compound	symmetry	system	theory	remark	calculated band gap [eV]	expt.
RbF	Fm-3m	(001) surface, 10.9 Å film	HSE06@PBE	-	6.80	bulk RbF (Fm-3m): band gap 10.3 eV
InAl2As2Sb	Imm2	(100) surface, 6.3 Å film	HSE06@PBE	-	0.70	-
rhombohedral SnCdP2(11-20)	R3m	6.3 Å film	PBEsol+D3(BJ)	-	0.00	bulk SnCdP2 (I-42d): band gap 1.17 eV
Si4H	-	2D sheet, with F for the outermost H	HSE06@PBE	-	1.47	-
monoclinic Zr2AsP3S12	Pm	-	HSE06@PBE	-	2.35	-
BN	P-6m2	sheet, 3 layers	HSE06@PBE	-	5.77	BN (P-6m2): optical gap 6.1 eV (film, 1 layer, 10 K, deep-UV reflectance and photoluminescence)
monoclinic Sn3S4Se2	Cm	2D sheet, 1 layer	LDA	-	0.92	-
Cr	-	(111) slab, about 11 Å thick, with Co for the outermost Cr	r2SCAN	doubtful	0.00	-
NbVC	P3m1	(11-20) surface, 6.1 Å film	PBE	-	0.00	-
CrB-type SrSi	Cmcm	(001) surface, 8.1 Å film	PBEsol	-	0.00	-
tetragonal RuWTa2	P4/mmm	-	r2SCAN+SOC	-	0.00	-
Pd2Au3Cu2Si3	P2/m	-	RPBE	-	0.00	-
rhombohedral KRbCl2(11-20)	R-3m	11.3 Å film	PBE0@PBE	-	6.32	-
orthorhombic TlAgSe	Pnma	-	PBE0@PBE	-	1.76	-
tetragonal Pb4TeSSe2(110)	P4mm	15.4 Å film	PBEsol	-	0.36	-
monoclinic SnSSe	P21/m	-	PBEsol+D3(BJ)	-	0.58	SnSSe (alloy, P-3m1): band gap 1.59 eV (nanostructure, diffuse reflectance)
YInSiGeO7	P1	-	LDA	-	3.25	-
Bi3SbSeTe5	Cm	sheet, 2 layers	HSEsol	-	0.86	-
rhombohedral Pb5S4Te(11-20)	R-3m	8.6 Å film	HSE03	-	1.71	-
WSe2	-	2D sheet	rev-vdW-DF2	-	1.63	-
alpha-quartz-type GaAsO4	P3121	-	SCAN	-	4.07	-
low cristobalite (SiO2)	-	-	HSE06	-	7.36	SiO2 (amorphous, fused silica): band gap 9.0 eV (298 K)
rhombohedral Zn4MgS5(11-20)	R3m	5.8 Å film	r2SCAN+rVV10	-	3.20	-
orthorhombic HfO2(010)	Pca21	5.0 Å film	GLLB-SC	-	6.49	bulk HfO2 (phase not stated): band gap 5.8 eV (approximate value)
trigonal ZnI2O6	P3	2D sheet, 2 layers	PBE+D3(BJ)	doubtful	2.97	bulk ZnI2O6 (P21): optical gap 3.9 eV (at room temperature, by optical absorption)
hexagonal Ga3PAs2(10-10)	P63mc	6.8 Å film	HSE06@PBE	-	1.82	-
CuPt-type GaInP2(11-20)	-	8.0 Å film	HSE06@PBE	-	1.96	bulk Ga0.5In0.5P (CuPt-ordered, R3m): band gap 1.85 eV (298 K, ordered alloy, smallest gap observed)
orthorhombic HfSiO4	Cmmm	-	LDA	-	1.60	HfSiO4 (amorphous): band gap 6.0 eV
TaAsP	-	(100) slab, about 12 Å thick (on the ordered crystal's own axes), with Si for the outermost As	PBEsol	-	0.00	-
GaAl5As6	Pmm2	-	HSE06+D3(BJ)-ATM	-	2.08	-
MgBC	P-6m2	-	PW91	-	0.00	-
monoclinic ZrSi2N4	P21/m	-	PBE0@PBE	-	3.99	-